Simulation summary

formula & space group & case & measured & theory & volume [Å³/atom] \\
\hline
FeNiBi2 & Cmmm & - & - & MACE-MPA-0 (machine-learned potential) & 20.4 \\
MoSSe & P$\bar{3}$m1, No. 164 & - & - & SevenNet-l3i5+D3(BJ) (machine-learned potential) & 18.4 \\
GeSb$_2$Se$_2$Te$_2$ & I$\bar{4}$m2, No. 119 & - & - & PET-OMat-S (machine-learned potential) & 29.9 \\
YNb & Cm & - & - & PET-OMat-S (machine-learned potential) & 24.6 \\
rock-salt AgF & Fm-3m & - & volume 14.89 Å³/atom (diffraction) & BLYP & 16.7 \\
BaSrTi$_2$O$_6$ & P4/mmm, No. 123 & -0.75% [001] uniaxial strain & - & DFT-PBE & 12.6 \\
RuIr & P-6m2 & -0.5% biaxial strain in the (10-10) plane & - & PET-OMat-S (machine-learned potential) & 14.0 \\
SnHfS$_4$ & Cmmm, No. 65 & - & - & DFT-PBEsol & 22.5 \\
LaAg & Pm$\bar{3}$m, No. 221 & - & volume 26.58 Å³/atom (diffraction) & PET-OMAD-S (machine-learned potential) & 26.7 \\
SnGe4SSe4 & C2/m & - & - & rev-vdW-DF2 & 23.6 \\
ZrS$_2$ & P4$_2$/nmc, No. 137 & - & - & vdW-DF-cx & 20.3 \\
cubic perovskite CsGeI$_3$ & - & - & CsGeI3 (R3m): volume 42.79 Å³/atom (293 K, diffraction) & DFT-r2SCAN & 41.7 \\